Simulation summary

Formula; Space group; lab value; Functional; Result
Sr₅Ca₃Mn₃Ti₅O₂₄; #1; -; HSE06 hybrid DFT; maximum absolute site-projected moment within Mn spheres 2.57 μ_B
CaCuHg2F8; P-1; -; HSE06 hybrid DFT; maximum absolute site-projected moment within Cu spheres 0.81 μ_B
brownmillerite-type Ca₂Fe₂O₅; -; ordered moment 4.5 μB (for Fe, 4.2 K); HSE06 hybrid DFT; "maximum absolute site-projected moment within Fe spheres 3.94 μ_B; maximum absolute site-projected moment within O spheres 0.12 μ_B"
MgMn5Cr(PO4)6; P1; -; HSE06 hybrid DFT; "maximum absolute site-projected moment within Mn spheres 4.26 μ_B; maximum absolute site-projected moment within Cr spheres 2.40 μ_B"
Cu₆CoO₈; #225; -; HSE06 hybrid DFT; "maximum absolute site-projected moment within Co spheres 2.65 μ_B; maximum absolute site-projected moment within Cu spheres 0.68 μ_B; maximum absolute site-projected moment within O spheres 0.11 μ_B"
Cu₃(PO₄)₂; #14; Cu3(PO4)2 (P-1): ordered moment 0.68 μB (for Cu); HSE06 hybrid DFT; maximum absolute site-projected moment within Cu spheres 0.79 μ_B
tavorite-type LiNi(SO₄)F; -; -; HSE06 hybrid DFT; maximum absolute site-projected moment within Ni spheres 1.74 μ_B
NaV₂O₄; #15; -; HSE06 hybrid DFT; maximum absolute site-projected moment within V spheres 1.16 μ_B
Cs₂TlNiOF₅; #107; -; HSE06 hybrid DFT; maximum absolute site-projected moment within Ni spheres 1.73 μ_B
CsK2V3F12; P-1; -; HSE06 hybrid DFT; maximum absolute site-projected moment within V spheres 1.53 μ_B
Hg2NbBr5; I4mm; -; HSE06 hybrid DFT; maximum absolute site-projected moment within Nb spheres 0.37 μ_B
NiSc2B4O10; P21/c; -; HSE06 hybrid DFT; maximum absolute site-projected moment within Ni spheres 1.68 μ_B
Rb₃PbCu₂F₉; #164; -; HSE06 hybrid DFT; maximum absolute site-projected moment within Cu spheres 0.85 μ_B
Rb₃MnBr₅; #140; -; HSE06 hybrid DFT; maximum absolute site-projected moment within Mn spheres 4.40 μ_B
CsCuGaF₆; #74; -; HSE06 hybrid DFT; maximum absolute site-projected moment within Cu spheres 0.83 μ_B
MgNiP4O12; C2/c; -; HSE06 hybrid DFT; maximum absolute site-projected moment within Ni spheres 1.75 μ_B